DFT results

ScPdGa [Pnma]; r²SCAN; bulk modulus: 115 GPa
Co4InO8 [F-43m]; r²SCAN+U; bulk modulus: 164 GPa
MgHg2Se3 [Imm2]; r²SCAN; bulk modulus: 49 GPa
cristobalite-like BPO4; r²SCAN; bulk modulus: 64 GPa; vs measured: bulk modulus 56 GPa (powder, high-pressure X-ray diffraction)